Calculated properties

| compound | symmetry | system | lab value | method | atomic volume [Å³ per atom] |
|---|---|---|---|---|---|
| Y2TaNbO8 | C2, No. 5 | -2.4% biaxial strain in the (010) plane | - | GGA-PBEsol | 12 |
| InB2Sb3 | P3m1, No. 156 | - | - | GGA-PBEsol | 22 |
| BaCdPF | P4/nmm | - | - | MACE-MPA-0 (machine-learned potential) | 23 |
| ScAl3C3 | P63/mmc | +0.5% uniaxial strain along [0001] | unstrained ScAl3C3 (P63/mmc): volume 11.68 Å³/atom (diffraction) | GGA-PBEsol | 12 |
| SiGe | C2/m, No. 12 | - | - | PET-OMat-S (machine-learned potential) | 22 |
| NaLiS2 | P63/mmc, No. 194 | +0.75% biaxial strain in the (0001) plane | - | LDA | 18 |
| Ni4Al2BiSb | Pm, No. 6 | +1% uniaxial strain along [001] | - | PET-OMat-S (machine-learned potential) | 15 |
| CdZnS2 | Pmc21, No. 26 | - | - | GGA-PBE | 23 |
| HfTi3Si8 | C222, No. 21 | -1% biaxial strain in the (001) plane | - | PET-MAD-S 1.6 (machine-learned potential) | 14 |
| ilmenite-type MnSnO3 | - | - | volume 12.02 Å³/atom (diffraction) | MACE-MPA-0 (machine-learned potential) | 13 |
| SnWO5 | Amm2, No. 38 | - | - | vdW-DF | 15 |
| HgCdSnSe2S2 | C2, No. 5 | - | - | GGA-PBEsol | 27 |
| NbRu3O8 | Cmmm, No. 65 | at 4 GPa | - | PET-OMat-S (machine-learned potential) | 11 |
| rock-salt VN | - | - | volume 8.77 Å³/atom (diffraction) | GFN1-xTB (tight binding) | 8 |
| pyrite-type PdSe2 | - | +0.75% biaxial strain in the (110) plane | unstrained PdSe2 (Pbca): volume 21.20 Å³/atom (diffraction) | PET-OMAD-S (machine-learned potential) | 19 |
| NbZn2 | Fd-3m, No. 227 | - | NbZn2 (P63/mmc): volume 15.02 Å³/atom (diffraction) | GGA-PBE | 15 |